Calculated properties

Compound; Space group; System; experimental value; Theory; Remark; Atomic volume [Å³ per atom]
Th2BiN2; I4/mmm; at 2 GPa; Th2BiN2 (I4/mmm) at ambient pressure: volume 22.62 Å³/atom (diffraction); r2SCAN meta-GGA; -; 22.8
Ni₃Al₅; #123; biaxial ε_∥ = +1%, (001) plane; -; EAM (force field); doubtful: it relaxed to a cell whose proportions differ from the given one's by over 8%; 12.5